Simulation summary

Compound & Symmetry & System & experiment & Method & Remark & Result \\
\hline
cadmium zirconate & R3c, #161 & hafnium-on-zirconium substitution (Hf(Zr)), 1 in 6 & - & PBE & - & computed widest gap near the Fermi level 2.669 eV; computed gap between filled and empty levels 2.669 eV \\
cadmium indate & I41/amd, #141 & - & - & HSEsol & - & computed widest gap near the Fermi level 2.426 eV; computed gap between filled and empty levels 2.426 eV \\
Ge5Si & P21, #4 & - & - & PBE & - & computed widest gap near the Fermi level 0.340 eV; computed gap between filled and empty levels 0.340 eV \\
Ga2SeS & P-6m2, #187 & - & - & HSE06@PBE & - & computed widest gap near the Fermi level 2.007 eV; computed gap between filled and empty levels 2.007 eV \\
SiC & P3m1 & B substituting for C (site 5 of 5), 1 in 20 & undoped SiC (P63mc): band gap = 3.33 eV (optical) & revPBE+D3 & - & computed widest gap near the Fermi level 1.099 eV; computed gap between filled and empty levels 0.000 eV \\
In2Al3SbAs4 & P1, #1 & neutral antimony-on-aluminum antisite (Sb(Al)) (site 1 of 3), 30-atom cell & - & PBEsol & - & computed widest gap near the Fermi level 0.226 eV \\
GaAl4As5 & Imm2, #44 & neutral missing arsenic atom (V(As)) (next to 4 Al), 30-atom cell & - & PW91 & doubtful: the moment doesn't fit the electron count, so bands are partly filled on this k-mesh & computed widest gap near the Fermi level 0.207 eV; computed gap between filled and empty levels 0.000 eV \\
double perovskite cesium sodium yttrium fluoride & - & neutral interstitial sodium (Na(i)), 30-atom cell & - & PBE & - & computed widest gap near the Fermi level 6.565 eV; computed gap between filled and empty levels 0.000 eV \\
Al4PAs3 & Pmm2, #25 & neutral phosphorus-on-aluminum antisite (P(Al)) (next to 4 As), 32-atom cell & - & r2SCAN & - & computed widest gap near the Fermi level 0.853 eV; computed gap between filled and empty levels 0.296 eV \\
MgZn5S6 & Cm, #8 & copper-on-zinc substitution (Cu(Zn)) (site 4 of 5), 1 in 15 & - & PW91 & doubtful: the moment doesn't fit the electron count, so bands are partly filled on this k-mesh & computed widest gap near the Fermi level 1.863 eV; computed gap between filled and empty levels 0.000 eV \\
YAl3O6 & R3, #146 & - & - & LDA & - & computed widest gap near the Fermi level 5.034 eV; computed gap between filled and empty levels 5.034 eV \\
TiSn3S7Se & Cm, #8 & neutral selenium-on-tin antisite (Se(Sn)) (next to 6 S), 24-atom cell & - & r2SCAN & - & computed widest gap near the Fermi level 0.742 eV; computed gap between filled and empty levels 0.742 eV \\
W4SeTe7 & Pm, #6 & - & - & HSE06@PBE & - & computed widest gap near the Fermi level 1.167 eV; computed gap between filled and empty levels 1.167 eV \\
GaAl4P5 & Cm, #8 & neutral missing aluminum atom (V(Al)) (site 3 of 4), 30-atom cell & - & PBE & doubtful: the moment doesn't fit the electron count, so bands are partly filled on this k-mesh & computed widest gap near the Fermi level 1.255 eV; computed gap between filled and empty levels 0.000 eV \\
InAlN2 & P3m1, #156 & neutral interstitial nitrogen (N(i)), 36-atom cell & Al0.5In0.5N (alloy, wurtzite, P63mc): optical gap = 2.56 eV (film, sputtered on sapphire, degenerate n-type 10^20-10^21 cm-3, Burstein-Moss shifted) & HSE06@PBE & - & computed widest gap near the Fermi level 1.217 eV; computed gap between filled and empty levels 1.217 eV; net spin moment of the cell 1 μB; largest spin moment on one atom 0.221 μB \\
H12CrN4Cl2I & C2/m, #12 & neutral nitrogen-on-chlorine antisite (N(Cl)), 40-atom cell & - & LDA & - & computed widest gap near the Fermi level 1.643 eV; computed gap between filled and empty levels 1.643 eV \\
Al3InN4 & Pm-3m, #221 & neutral missing aluminum atom (V(Al)), 32-atom cell & - & PBE+D3(BJ) & - & computed widest gap near the Fermi level 2.643 eV; computed gap between filled and empty levels 0.000 eV \\
ScInN2 & Pmm2, #25 & carbon-on-nitrogen substitution (C(N)) (site 5 of 6), 8.33% C & - & PBE0 & doubtful & computed widest gap near the Fermi level 1.549 eV; net spin moment of the cell 0.500 μB; largest spin moment on one atom 0.150 μB \\
GeSi5 & Imm2 & Ga substituting for Si (next to 2 Ge and 2 Si), 1 in 25 & - & PBE & - & computed widest gap near the Fermi level 0.555 eV; computed gap between filled and empty levels 0.000 eV \\
cesium silver indium chloride double perovskite & - & selenium-on-chlorine substitution (Se(Cl)), 16.7% Se & - & HSE06 & - & computed widest gap near the Fermi level 0.903 eV; computed gap between filled and empty levels 0.000 eV; net spin moment of the cell 1 μB; largest spin moment on one atom 0.543 μB \\
tetragonal strontium hafnate & - & - & SrHfO3 (cubic perovskite, Pm-3m): band gap = 6.1 eV & PBEsol+U & - & computed widest gap near the Fermi level 3.971 eV; computed gap between filled and empty levels 3.971 eV \\
In4Se3S & P3m1, #156 & neutral missing sulfur atom (V(S)), 32-atom cell & - & HSE06@PBE & - & computed widest gap near the Fermi level 0.792 eV; computed gap between filled and empty levels 0.792 eV \\
InPS4 & C2, #5 & arsenic-on-sulfur substitution (As(S)) (site 1 of 2), under +0.75% of biaxial strain in the (100) plane, 12.5% As & undoped InPS4 (I-4): band gap = 3.44 eV & HSE06@PBE & doubtful & computed widest gap near the Fermi level 1.377 eV \\
YLuO3 & P3m1, #156 & zirconium-on-lutetium substitution (Zr(Lu)) (site 1 of 3), 16.7% Zr & - & PBEsol & - & computed widest gap near the Fermi level 3.135 eV; computed gap between filled and empty levels 0.000 eV \\
spinel CdGa2O4 & Fd-3m & Pb substituting for Ga, 1 in 8 & undoped CdGa2O4 (Fd-3m): band gap = 3.5 eV (powder, diffuse reflectance) & PBE & - & computed widest gap near the Fermi level 0.740 eV; computed gap between filled and empty levels 0.000 eV \\
titania & C2221, #20 & fluorine-on-oxygen substitution (F(O)) (site 3 of 3), 1 in 24 & undoped TiO2 (phase not stated): band gap = 3.0 eV (298 K) & B3LYP & - & computed widest gap near the Fermi level 3.960 eV; computed gap between filled and empty levels 0.740 eV; largest spin moment on one atom 0.239 μB \\
Ba2Sr2MoRuO8 & C2 & Ca substituting for Sr (site 1 of 2), 1 in 6 & - & HSE06@PBE & doubtful: the step to a band edge, which was taken from another method's bands, may not hold here & computed widest gap near the Fermi level 1.239 eV; computed gap between filled and empty levels 1.239 eV \\
Sc2InN3 & C2/m, #12 & neutral missing indium atom (V(In)), 36-atom cell & - & PBE & - & computed widest gap near the Fermi level 1.222 eV; computed gap between filled and empty levels 0.000 eV \\
Sn2Si3Ge5 & Cm & - & - & rev-vdW-DF2 & - & computed widest gap near the Fermi level 0.208 eV; computed gap between filled and empty levels 0.208 eV \\
LaYH6O6 & P-6 & neutral O interstitial, 28-atom cell & - & mBJ & - & computed widest gap near the Fermi level 4.967 eV; computed gap between filled and empty levels 4.967 eV \\
willemite-II Si3N4 & I-43d & Ga substituting for Si, 1 in 12 & undoped Si3N4 (amorphous): band gap = 5.0 eV (approximate value) & HSE03 & - & computed widest gap near the Fermi level 4.837 eV; computed gap between filled and empty levels 0.000 eV; net spin moment of the cell 0.991 μB; largest spin moment on one atom 0.082 μB \\
tin carbide & P63mc, #186 & - & - & r2SCAN & - & computed widest gap near the Fermi level 1.033 eV; computed gap between filled and empty levels 1.033 eV \\